Simulation summary

SevenNet-0 (machine-learned potential) predicts that silver (Ag) in I4/mmm has a cell volume per atom of 18.1 Å^3/atom. Experimentally, Ag (Fm-3m) has a volume of 16.87 Å³/atom (diffraction).

DFT (PBEsol) gives the (110) surface of indium phosphide (InP) (slab thickness = 8.3 Å) a surface energy γ of 0.69 J m⁻². Experiment gives it a surface energy of 0.86 J/m² (single crystal, (110) face, indentation bend fracture).